Relaxed structures from a DFT study of In2O3 (Ia-3) with Tl on 1.56% of the In sites (4.8×10²⁰ cm⁻³); periodic array of neutral dopants, site beside 6 O, at the undoped r2SCAN lattice

They can include metastable forms, forms that only their symmetry keeps from distorting, and reference structures, such as a clean host or a free molecule. Many lattices were held, and may come from another functional.

A doped cell (63 In, 96 O and 1 Tl atoms), relaxed in r2SCAN on the undoped crystal's lattice:
160
Lattice="0 10.1568 10.1568 10.1568 0 10.1568 10.1568 10.1568 0" pbc="T T T"
In 5.08 5.08 0
O 8.733 8.813 0.968
O 6.048 6.504 1.343
O 3.738 4.112 1.423
In 7.274 5.079 2.539
In 7.964 10.157 2.539
In 5.079 7.619 2.882
In 10.157 12.697 2.882
O 3.732 6.052 3.65
O 4.11 1.423 3.736
O 6.043 3.655 3.724
O 9.191 8.74 3.732
O 6.42 9.19 3.652
O 11.498 11.125 3.653
O 1.421 3.737 4.11
O 6.499 6.419 4.114
O 8.733 11.5 4.11
In 7.609 2.867 5.061
In -0.001 5.078 5.079
In 5.058 5.075 5.062
In 2.536 7.276 5.078
In 7.618 7.971 5.069
In 5.079 10.157 5.079
In 10.157 10.159 5.078
In 12.692 12.35 5.075
O 6.5 1.331 6.046
O 3.638 3.735 6.047
O 8.792 6.456 5.991
O 11.586 8.818 6.043
O 6.502 11.498 6.046
O 9.207 3.603 6.386
O 4.106 6.501 6.419
O 6.048 8.732 6.42
O 11.125 11.58 6.421
O 9.187 13.811 6.42
O 6.376 4.074 6.462
O 1.34 6.048 6.501
O 11.507 6.042 6.502
O 8.814 9.196 6.502
O 13.89 11.121 6.498
In 5.061 2.525 7.276
In 10.167 7.625 7.266
In 2.878 5.078 7.618
Tl 7.947 5.078 7.618
In 7.274 10.159 7.619
In 12.352 10.158 7.618
In 17.431 10.154 7.617
In 7.961 15.235 7.618
In 10.167 2.532 7.969
In 5.061 7.632 7.959
In 15.237 7.618 7.961
In 10.156 12.697 7.96
O 8.814 0.961 8.734
O 11.507 4.115 8.733
O 3.733 9.192 8.737
O 13.896 9.19 8.732
O 8.816 11.127 8.734
O 11.496 14.265 8.734
O 6.376 6.082 8.773
O 9.207 6.553 8.85
O 0.968 8.733 8.814
O 11.132 8.739 8.813
O 6.048 11.584 8.816
O 16.205 11.582 8.815
O 14.263 13.813 8.816
O 9.187 16.659 8.815
O 8.792 3.7 9.245
O 3.638 6.421 9.188
O 13.814 6.423 9.189
O 6.5 8.825 9.19
O 16.659 8.815 9.189
O 11.581 11.5 9.186
O 8.733 13.894 9.187
In 12.698 2.886 10.156
In 10.169 5.087 10.166
In 7.609 7.289 10.174
In 2.535 7.963 10.16
In 12.698 7.964 10.156
In 5.078 10.161 10.159
In 10.158 10.158 10.156
In 15.236 10.157 10.156
In 17.775 12.343 10.166
In 7.618 12.354 10.156
In 12.693 13.038 10.157
In 10.156 15.235 10.156
In 15.215 15.239 10.173
In 7.618 17.431 10.157
In 10.157 20.311 10.157
O 11.586 6.425 11.131
O 8.735 8.822 11.131
O 3.654 11.499 11.125
O 13.813 11.499 11.125
O 6.503 13.895 11.122
O 16.655 13.895 11.121
O 11.578 16.576 11.125
O 11.133 3.656 11.504
O 6.043 6.502 11.511
O 4.11 8.734 11.499
O 14.268 8.735 11.499
O 9.188 11.582 11.496
O 19.348 11.573 11.504
O 11.125 13.812 11.497
O 8.815 6.053 11.586
O 11.499 9.189 11.579
O 6.421 11.127 11.581
O 16.577 11.123 11.583
O 13.889 14.262 11.585
O 8.815 16.204 11.581
O 11.498 19.345 11.582
In 5.077 12.695 12.347
In 10.158 7.62 12.356
In 15.236 12.694 12.353
In 10.157 17.774 12.353
In 12.352 5.077 12.697
In 2.883 10.157 12.696
In 7.962 10.157 12.696
In 13.04 10.157 12.696
In 12.352 15.237 12.694
In 17.431 15.234 12.696
In 10.158 12.694 13.036
In 15.233 17.775 13.045
O 6.421 9.186 13.811
O 11.499 11.124 13.812
O 8.815 14.261 13.806
O 18.972 14.266 13.811
O 13.895 16.201 13.812
O 11.125 6.501 13.895
O 9.188 8.732 13.896
O 14.268 11.578 13.893
O 16.205 13.81 13.892
O 11.133 16.658 13.888
O 13.813 8.815 14.267
O 8.735 11.492 14.261
O 11.586 13.889 14.261
O 16.66 16.575 14.269
O 13.811 18.971 14.267
In 7.618 7.959 15.236
In 10.158 10.155 15.236
In 12.698 12.349 15.236
In 17.775 13.04 15.235
In 10.169 15.226 15.226
In 15.237 15.233 15.235
In 12.698 17.428 15.235
In 15.235 20.31 15.233
O 11.581 8.814 16.206
O 13.814 13.89 16.203
O 18.89 16.576 16.205
O 11.132 11.575 16.579
O 14.271 16.658 16.576
O 16.205 18.886 16.576
O 8.816 9.187 16.658
O 13.896 11.123 16.66
O 16.578 14.266 16.658
In 10.156 7.617 17.431
In 15.237 12.696 17.431
In 12.352 10.156 17.774
In 13.046 15.235 17.774
O 16.578 16.205 18.89
O 14.271 13.812 18.972
O 11.586 11.496 19.349

A doped cell (63 In, 96 O and 1 Tl atoms), relaxed in r2SCAN on the undoped crystal's lattice:
160
Lattice="0 10.1568 10.1568 10.1568 0 10.1568 10.1568 10.1568 0" pbc="T T T"
Tl 0 0 0
In 5.078 5.078 0
O 8.683 8.786 1.031
O 6.042 6.497 1.344
O 3.74 4.111 1.426
In 7.271 5.074 2.541
In 7.942 10.171 2.558
In 5.078 7.617 2.884
In 10.156 12.706 2.894
O 11.497 11.128 3.649
O 4.111 1.426 3.74
O 6.044 3.654 3.738
O 3.738 6.044 3.654
O 6.414 9.187 3.661
O 9.187 8.735 3.753
O 1.426 3.74 4.111
O 6.503 6.421 4.11
O 8.734 11.501 4.125
In 5.078 0 5.078
In 7.617 2.884 5.078
In 0 5.078 5.078
In 5.08 5.08 5.08
In 10.157 5.078 5.078
In 2.541 7.271 5.074
In 7.618 7.962 5.084
In 5.078 10.157 5.078
In 10.16 10.156 5.082
In 12.696 12.353 5.079
O 6.497 1.344 6.042
O 3.654 3.738 6.044
O 8.736 6.422 6.048
O 11.585 8.815 6.048
O 6.502 11.5 6.048
O 9.187 3.661 6.414
O 4.11 6.503 6.421
O 6.048 8.736 6.422
O 11.128 11.582 6.419
O 9.189 13.814 6.422
O 6.421 4.11 6.503
O 1.344 6.042 6.497
O 11.5 6.048 6.502
O 8.818 9.189 6.51
O 13.892 11.125 6.5
In 5.074 2.541 7.271
In 10.159 7.619 7.276
In 2.884 5.078 7.617
In 7.962 5.084 7.618
In 7.276 10.159 7.619
In 12.353 10.157 7.618
In 17.42 10.158 7.608
In 7.961 15.235 7.618
In 10.171 2.558 7.942
In 5.084 7.618 7.962
In 15.235 7.618 7.961
In 10.157 12.695 7.96
O 8.786 1.031 8.683
O 11.501 4.125 8.734
O 6.422 6.048 8.736
O 3.753 9.187 8.735
O 13.895 9.185 8.732
O 8.816 11.128 8.734
O 11.499 14.265 8.729
O 9.189 6.51 8.818
O 1.031 8.683 8.786
O 11.128 8.734 8.816
O 6.048 11.585 8.815
O 16.188 11.579 8.813
O 14.266 13.812 8.814
O 9.185 16.665 8.817
O 8.735 3.753 9.187
O 3.661 6.414 9.187
O 13.814 6.422 9.189
O 6.51 8.818 9.189
O 16.665 8.817 9.185
O 11.579 11.498 9.185
O 8.732 13.895 9.185
In 17.756 12.371 10.143
In 12.706 2.894 10.156
In 5.078 5.078 10.157
In 10.156 5.082 10.16
In 7.619 7.276 10.159
In 2.558 7.942 10.171
In 12.695 7.96 10.157
In 5.082 10.16 10.156
In 10.157 10.157 10.157
In 15.232 10.154 10.157
In 7.618 12.353 10.157
In 12.695 13.038 10.155
In 10.157 15.232 10.154
In 7.608 17.42 10.158
O 11.582 6.419 11.128
O 8.734 8.816 11.128
O 3.649 11.497 11.128
O 13.804 11.496 11.124
O 6.5 13.892 11.125
O 16.652 13.899 11.127
O 11.579 16.56 11.127
O 11.128 3.649 11.497
O 6.048 6.502 11.5
O 4.125 8.734 11.501
O 14.265 8.729 11.499
O 9.185 11.579 11.498
O 19.283 11.63 11.527
O 11.124 13.804 11.496
O 8.815 6.048 11.585
O 11.498 9.185 11.579
O 6.419 11.128 11.582
O 16.56 11.127 11.579
O 13.892 14.265 11.578
O 8.813 16.188 11.579
O 11.527 19.283 11.63
In 10.157 7.618 12.353
In 5.079 12.696 12.353
In 15.229 12.695 12.351
In 10.143 17.756 12.371
In 12.353 5.079 12.696
In 2.894 10.156 12.706
In 7.96 10.157 12.695
In 13.038 10.155 12.695
In 12.351 15.229 12.695
In 17.429 15.236 12.697
In 10.155 12.695 13.038
In 15.239 17.773 13.043
O 6.422 9.189 13.814
O 11.496 11.124 13.804
O 8.814 14.266 13.812
O 18.969 14.271 13.817
O 13.893 16.204 13.81
O 11.125 6.5 13.892
O 9.185 8.732 13.895
O 14.265 11.578 13.892
O 16.204 13.81 13.893
O 11.127 16.652 13.899
O 13.812 8.814 14.266
O 8.729 11.499 14.265
O 11.578 13.892 14.265
O 16.66 16.575 14.269
O 13.817 18.969 14.271
In 7.618 7.961 15.235
In 10.154 10.157 15.232
In 12.695 12.351 15.229
In 17.773 13.043 15.239
In 15.233 15.233 15.233
In 12.697 17.429 15.236
O 11.579 8.813 16.188
O 13.81 13.893 16.204
O 18.887 16.574 16.202
O 11.127 11.579 16.56
O 14.269 16.66 16.575
O 16.202 18.887 16.574
O 8.817 9.185 16.665
O 13.899 11.127 16.652
O 16.575 14.269 16.66
In 10.158 7.608 17.42
In 15.236 12.697 17.429
In 12.371 10.143 17.756
In 13.043 15.239 17.773
O 16.574 16.202 18.887
O 14.271 13.817 18.969
O 11.63 11.527 19.283
